tungsten disulfide (WS₂), 2D sheet, -0.8% equibiaxial in-plane strain | GGA-PBE | lowest zone-centre optic mode frequency (negative when imaginary) 289.1 cm-1
Pt6GeSi2 (P-62m) | GGA-PBE | mean density of states in a window of roughly ±0.2 eV centred on EF 0.207 states/eV per atom
face-centered cubic gold, under an applied pressure of 16 GPa | GGA-PBE | mean atomic volume 16.4 Å^3/atom; vs expt.: Au (Fm-3m) at ambient pressure: volume = 16.96 Å³/atom (diffraction)
trigonal CsMo₂O₈V (P3̄m1, trigonal) | WC | largest on-site spin moment 1.540 Bohr magnetons
monoclinic ordered SnS₀.₁₂₅Se₀.₈₇₅ (Pm, monoclinic) | rev-vdW-DF2 | calculated direct band gap 0.686 eV
hexagonal lithium arsenide (Li₃As) (P6₃/mmc, hexagonal) | GGA-PBEsol | compression modulus 37 GPa
trigonal Al₂AsBi (P3m1, trigonal), using the Al₂AsSb cell parameters | GGA-PBE (remark: doubtful: the k-mesh, or the interpolation on it, may be too coarse) | GH 23.63 GPa | Young's modulus E in the Hill approximation 62.69 GPa | second-order elastic constant C11 91.83 GPa | second-order elastic constant C12 53.89 GPa | ν (Hill average) 0.326 | speed of sound (longitudinal, polycrystalline) 4.185 km s⁻¹
tetragonal Ga₂Ru₂Th (I4/mmm, tetragonal) | GGA-PBEsol (remark: without LO-TO splitting) | highest phonon wavenumber at q = 0 (without LO–TO splitting) 284 cm-1
wurtzite magnesium oxide (P6₃mc, hexagonal) | SCAN | mean atomic volume 11.6 Å^3/atom; vs expt.: MgO (Fm-3m): volume = 9.44 Å³/atom (diffraction)
inverse perovskite Ba₃OPb | r²SCAN | GH 27.13 GPa | Young's modulus E in the Hill approximation 66.07 GPa | second-order elastic constant C11 72.32 GPa | second-order elastic constant C12 22.35 GPa | second-order elastic constant C44 28.66 GPa | ν (Hill average) 0.218
rhombohedral MgO₆PbSn₂ (R3, rhombohedral) | mBJ | harmonic mean of the directional hole effective masses 2.286 m_0
orthorhombic N₂ScTi (Pmmn, orthorhombic) | LDA (VWN) | mean density of states in a window of roughly ±0.2 eV centred on EF 0.317 states/eV per atom
monoclinic C₂Ge₂PbSi₃ (Pm, monoclinic), [001] axis strained uniaxially by -1% | SevenNet-0 (machine-learned potential) | E_strained − E_unstrained 0.460 meV atom⁻¹ | tension-positive uniaxial stress -0.861 GPa
trigonal Bi₄GeTe₇ (P3̄m1, trigonal), [112̄0] axis strained uniaxially by +2.4% | rev-vdW-DF2 | mean atomic volume 33.6 Å^3/atom
trigonal Ga₃PSb₂ (P3m1, trigonal), under an applied pressure of 4.5 GPa | GGA-PBE | mean atomic volume 24.9 Å^3/atom
Ba2ZrTiO6 (Pmm2) | DFT-LDA (remark: doubtful: it includes the strain energy of another functional's geometry) | E_form -3.73 eV per atom
rhombohedral ordered Sc₀.₆In₀.₄N (R3̄m, rhombohedral), [0001] axis strained uniaxially by +2% | GGA-PBEsol | harmonic mean of the directional hole effective masses 0.403 m_0 | E_strained − E_unstrained 4.909 meV atom⁻¹ | tension-positive uniaxial stress 6.941 GPa
orthorhombic O₅SbTa (Cmmm, orthorhombic) | GGA-PBE | longest Ta bond length in the first coordination shell 1.938 Å
tetragonal Ba₂O₉SrTi₃ (P4/mmm, tetragonal), -4.5% [100] uniaxial strain, lateral dimensions fixed | r²SCAN | tension-positive uniaxial stress -18.50 GPa
orthorhombic AlAs₃Ga₂ (Imm2, orthorhombic), -1% (001) biaxial strain | GGA-PBEsol | longest Al bond length in the first coordination shell 2.451 Å | lattice strain perpendicular to the (001) planes 0.936 %
ZnO (F-43m), -1.5% biaxial strain in the (110) plane | PBE0@PBE | calculated direct band gap 3.168 eV; vs expt.: unstrained ZnO (zinc blende, F-43m): band gap = 3.27 eV
w-boron nitride (P6₃mc, hexagonal) | DFT-LDA | calculated direct band gap 8.338 eV; vs expt.: BN (hexagonal (h-BN), P63/mmc): smallest direct gap = 6.45 eV (film, doped, 300 K, photocurrent excitation spectroscopy)
tetragonal ordered Hf₀.₅Zr₀.₅O₂ (P4̄m2, tetragonal), +0.5% (001) biaxial strain | PBE0@PBE | calculated direct band gap 7.048 eV
trigonal CdPbSeTe (P3m1, trigonal) | revPBE+D3(BJ) (remark: without LO-TO splitting) | highest phonon wavenumber at q = 0 (without LO–TO splitting) 176 cm-1
trigonal ordered AlSe₀.₇₅S₀.₂₅ (P3m1, trigonal) | PBEsol+D3 (remark: without LO-TO splitting) | highest phonon wavenumber at q = 0 (without LO–TO splitting) 483 cm-1
hexagonal P₄STi₂ (P6̄m2, hexagonal) | GGA-PBE | E_form -0.12 eV per atom
tetragonal AlGeNd (I4₁md, tetragonal) | DFT-LDA | mean density of states in a window of roughly ±0.2 eV centred on EF 4.061 states/eV per atom | electron spin polarization in an energy window around EF 91.84 % | largest on-site spin moment 3.082 Bohr magnetons; vs expt.: ordered moment = 3 μB (noncentrosymmetric tetragonal I4_1md, single crystal, for Nd, 1.5 K, neutron diffraction refinement)
monoclinic ordered WS₁.₇₅Se₀.₂₅ (Pm, monoclinic) | PBE+D3(BJ) | mean atomic volume 17.7 Å^3/atom
tetragonal Hf₂N₅NbZr₂ (I4/mmm, tetragonal) | optB88-vdW | mean density of states in a window of roughly ±0.2 eV centred on EF 0.310 states/eV per atom
hexagonal close-packed thallium | GGA-PBEsol | mean density of states in a window of roughly ±0.2 eV centred on EF 0.423 states/eV per atom | average Fermi velocity 11.37 10⁵ m/s | GH 6.44 GPa | Young's modulus E in the Hill approximation 18.23 GPa | second-order elastic constant C11 39.10 GPa | second-order elastic constant C12 33.71 GPa; vs expt.: shear modulus = 2.66 GPa, Young's modulus = 7.9 GPa, C11 = 40.83 GPa (alpha, hcp, single crystal, 295 K, adiabatic), C12 = 35.4 GPa (hexagonal, single crystal, 298 K, adiabatic)
orthorhombic AgCuSn₈ (C222, orthorhombic) | AM05 | E_form -0.02 eV per atom
monoclinic AgLiP₂S₆ (C2, monoclinic), -1.5% (010) biaxial strain | GGA-PBEsol | average electron effective mass 1.89 m_0